Q: What does GGA-PBEsol give for cubic perovskite barium ruthenate (space group #221) (pressure: 6 GPa)?
A: The V/N is 12.2 Å³ per atom.
Experimentally, BaRuO3 (R-3m) at ambient pressure has a volume of 13.78 Å³/atom (diffraction).

Task: estimate the MACE-MPA-0 (machine-learned potential) result for Ba2SnTiO6 (space group Fm-3m) (+2% uniaxial strain along [001]).
Answer: V/N 13.9 Å³ per atom

Task: estimate the GGA-PBE result for Ta2VCN2 (space group P3m1).
Answer: density of states within about 0.2 eV of the Fermi energy 0.486 states/eV per atom

Task: estimate the mBJ result for Li4AuCuSb2 (lithium gold copper antimonide) (space group #160).
Answer: calculated minimum direct band gap 0.375 eV

Q: What does LDA give for WC-type NbN (space group P-6m2)?
A: The density of states within about 0.2 eV of the Fermi energy is 0.123 states/eV per atom and the total energy with respect to the NaCl-type structure is -159.8 meV/atom.

Task: estimate the SevenNet-l3i5+D3(BJ) (machine-learned potential) result for In2GaN3 (indium gallium nitride) (space group #8).
Answer: V/N 14.3 Å³ per atom

Task: estimate the GGA-PBEsol result for In2Ga2PAs3 (space group #160).
Answer: ΔE_f -0.24 eV/atom

Task: estimate the GGA-PBE result for Co3Al2GeO8 (space group #44) (ε_[100] = -2.25%, uniaxial).
Answer: calculated energy gap 0.00 eV